DFT results

Within r2SCAN, Lu2MoO6 (space group #15) is found to have a magnetic moment of 0.0 μB/atom. KNa2AgBr4 (space group #119) was studied in HSE06, where its theoretical band gap equals 3.4 eV. LuRhPdGe2 (space group #119) was studied in r2SCAN, where its magnetic moment equals 0.0 μB/atom. Li2B2C (space group #8) was studied in r²SCAN+rVV10, where its atomic volume equals 9 Å³ per atom. KCuHfS3 (space group #63) (gap: HSE06, wavelength: 589, thickness: 500) was studied in an independent-particle absorption spectrum (r²SCAN, shifted to HSE06's gap), where its theoretical absorption onset offset E_onset − E_g equals 0.07 eV, its variation of the optical absorption onset with polarisation equals 0.81 eV, its absorption coefficient at 589 nm equals 1.89 per μm, its photovoltaic efficiency limit for an absorber thickness of 500 nm equals 24.6 %, its n at 589 nm equals 2.77 and its optical anisotropy Δn (589 nm) equals 0.512. Within r²SCAN+rVV10, TlZnMoO4(OH) (space group #33) is found to have an atomic volume of 14 Å³ per atom. When In2TiO5 (Pnma) is measured, the density is 6280 kg/m³. Within r2SCAN, In2TiO5 (space group #62) is found to have a ρ_calc of 6.23 g/cc, an E_compound − E_competing phases of 0 meV per atom and an energy of cohesion of 5.36 eV atom⁻¹. Within r²SCAN+rVV10, CsKTeS2 (space group #36) (remark: without LO-TO splitting) is found to have a highest-frequency Γ mode without LO–TO splitting of 345 cm-1. Experimentally, BN (F-43m) has a formation enthalpy of -266.8 kJ/mol (cubic (c-BN), 298 K, fluorine combustion calorimetry). BN (space group #216) was studied in HSE06, where its ΔH_f equals -1.3 eV atom⁻¹. CaTc4P2 (space group #65) was studied in r2SCAN, where its ρ_calc equals 7.43 g/cc, its E_compound − E_competing phases equals -45 meV per atom, its energy of cohesion equals 5.50 eV atom⁻¹ and its total DOS at the Fermi energy equals 0.53 per eV per atom. Within r²SCAN+rVV10, AlSnF5 (space group #74) is found to have a magnetic moment of 0.0 μB/atom. In experiments on BiSBr (Pnma), the density is 6.83 g/cm³ (298 K, X-ray). Within r²SCAN+rVV10, BiSBr (space group #59) is found to have a ρ_calc of 6.39 g/cc and an energy of cohesion of 2.90 eV atom⁻¹. TiCoCuSi (space group #216) was studied in r²SCAN+rVV10, where its ρ_calc equals 6.92 g/cc and its energy of cohesion equals 5.13 eV atom⁻¹. AcHO (space group #166) was studied in r2SCAN, where its ρ_calc equals 7.62 g/cc, its E_compound − E_competing phases equals -62 meV per atom and its energy of cohesion equals 5.26 eV atom⁻¹. Lu2RhIr (space group #123) was studied in r2SCAN, where its ρ_calc equals 14.44 g/cc, its E_compound − E_competing phases equals 17 meV per atom and its total DOS at the Fermi energy equals 0.31 per eV per atom. SnRe2O9 (space group #15) was studied in r2SCAN, where its ΔH_f equals -1.7 eV atom⁻¹. ThRuGa2 (space group Cmcm) was studied in PBE, where its ΔH_f equals -0.6 eV atom⁻¹. Within r²SCAN+D4, Bi2Cl (space group #12) is found to have a magnetic moment of 0.0 μB/atom. Within r2SCAN, Mg2SnS4 (space group #82) is found to have a ΔH_f of -1.1 eV atom⁻¹. In experiments on ZrCl3 (C2/m), the volume is 40.84 Å³/atom (diffraction). Within r²SCAN+D4, ZrCl3 (space group #189) is found to have an atomic volume of 27 Å³ per atom. InGaSe2S (space group #9) was studied in r2SCAN, where its magnetic moment equals 0.0 μB/atom. Ca3Ni2BN4 (space group #115) was studied in r2SCAN, where its ρ_calc equals 3.61 g/cc, its E_compound − E_competing phases equals 80 meV per atom, its energy of cohesion equals 4.97 eV atom⁻¹ and its total DOS at the Fermi energy equals 0.22 per eV per atom. rock salt ThGe was studied in phonons alone in PBEsol, at 300 K, where its 300 K mean free path of conduction electrons equals 23.0 nm. Within linear response in PBEsol, LiPt2Ga (space group #139) is found to have an electron-phonon interaction constant λ of 0.17. Within r²SCAN with spin-orbit coupling, AgHgGaSe3 (space group C2221) is found to have an α_R (CBM, r2SCAN) of 0.12 eV Å, a fraction of the CBM spin texture along a single axis (r2SCAN) of 51 %, a r2SCAN overall share of conduction-band-edge spins along a single axis of 51 % and a r2SCAN VBM valley splitting of 0.000 meV. Within Boltzmann equation in r²SCAN, K4ZnBeO4 (space group #23) (temperature: 300) is found to have a directionally averaged lattice contribution to the thermal conductivity at 300 K (DFT, r2SCAN) of 1.73 W/mK. Within r²SCAN+rVV10, As2SeS2 (space group #4) is found to have a ΔH_f of -0.2 eV atom⁻¹. Li2Se2 (space group #194) was studied in r2SCAN, where its ρ_calc equals 3.66 g/cc and its energy of cohesion equals 3.06 eV atom⁻¹. NaInGeTe4 (space group #82) was studied in r²SCAN+rVV10, where its theoretical Kane energy E_P of the lowest direct interband transition equals 0.06 eV. Within r²SCAN+rVV10, CaPdTe (space group #216) (remark: without LO-TO splitting) is found to have a highest-frequency Γ mode without LO–TO splitting of 196 cm-1. MgZn5O6 (space group #157) was studied in r2SCAN, where its atomic volume equals 12 Å³ per atom. SO2Cl2 (space group #43) was studied in rev-vdW-DF2, where its atomic volume equals 22 Å³ per atom.